DFT-PBEsol run on Ge3 Se2 Sn1 Te2 [No. 8] finished: volume = 25.1 A^3/atom
DFT (LDA) run on KCO2H [No. 63] finished: volume = 12.2 A^3/atom
DFT-PBEsol run on Al5 Ba1 Zn2 [No. 71] finished: volume = 19.6 A^3/atom
DFT-HSE06 run on C1 Mo8 P3 [No. 89] finished: volume = 13.3 A^3/atom
r²SCAN+rVV10 run on Al8 Co3 Cu2 [No. 65] finished: volume = 14.0 A^3/atom
r²SCAN+D3(BJ) run on Pd1 Pt1 S4 [No. 12] finished: volume = 19.5 A^3/atom
PET-OMat-S (machine-learned potential) run on Al3 P2 Sb1 [No. 44] finished: volume = 23.6 A^3/atom
DFT-r2SCAN run on Cu1 Hf1 Mg1 Zn1 [No. 216] finished: volume = 16.3 A^3/atom
PET-OMat-S (machine-learned potential) run on Al4 Ga1 Pt1 [No. 141] finished: volume = 17.9 A^3/atom
DFT-r2SCAN run on N7 Sc5 Y2 [No. 12] finished: volume = 12.4 A^3/atom
DFT-PBEsol run on Ge3 Se4 Sn3 Te2 [No. 8] finished: volume = 25.6 A^3/atom
DFT-PBEsol run on Al2 Fe1 Mn1 [No. 225] finished: volume = 12.0 A^3/atom
DFT-r2SCAN run on As2 In5 P1 Sb2 [No. 44] finished: volume = 30.4 A^3/atom
PET-OMat-S (machine-learned potential) run on La3 N1 Se1 Te1 [No. 11] finished: volume = 31.0 A^3/atom
DFT-HSE06 run on As1 Ba2 Cu1 O1 [No. 11] finished: volume = 24.7 A^3/atom
vdW-DF3-opt1 run on Si4CSnGe2 [Cm] finished: volume = 19.5 A^3/atom
MACE-MPA-0+D3(BJ) (machine-learned potential) run on O3 Sr1 [No. 41] finished: volume = 14.5 A^3/atom
r²SCAN+D3(BJ) run on Zr4O4Te3S [Cm] finished: volume = 18.8 A^3/atom
DFT-PBEsol run on PbSnO3 (lead metastannate) [No. 12] finished: volume = 15.5 A^3/atom; vs measured: PbSnO3 (Fd-3m): volume 15.39 Å³/atom (diffraction)
DFT-PBEsol run on alpha-cobalt metal [No. 194] finished: volume = 10.3 A^3/atom; vs measured: volume 11.07 Å³/atom (diffraction)
r²SCAN+rVV10 run on ScRuC2 [P4/nmm] finished: volume = 11.6 A^3/atom
DFT-PBEsol run on Ag3PdAu2Sn8 [Pm] finished: volume = 23.0 A^3/atom
r²SCAN+rVV10 run on Ag1 Cu2 Sb3 Sn3 [No. 146] finished: volume = 23.5 A^3/atom
MEAM (force field) run on CoPt2 [I41/amd] finished: volume = 14.1 A^3/atom
DFT-r2SCAN run on Co1 Ti5 [No. 194] finished: volume = 15.9 A^3/atom
DFT-r2SCAN run on Ba1 Ir2 O9 Sr3 [No. 164] finished: volume = 15.6 A^3/atom
DFT-PBEsol run on Cl1 Cs1 F2 [No. 12] finished: volume = 28.2 A^3/atom
DFT-r2SCAN run on Ag1 Br1 O2 Sr2 [No. 166] finished: volume = 23.2 A^3/atom
DFT-PBEsol run on NbMo4 [Fmmm] finished: volume = 15.7 A^3/atom
MACE-MPA-0 (machine-learned potential) run on Fe2GeO5 [Cmcm] finished: volume = 11.6 A^3/atom
SevenNet-0+D3(BJ) (machine-learned potential) run on BaNiF6 (barium hexafluoronickelate(IV)) [No. 166] finished: volume = 13.8 A^3/atom
DFT-HSE06 run on Pb3 S2 Se3 Sn2 [No. 160] finished: volume = 27.4 A^3/atom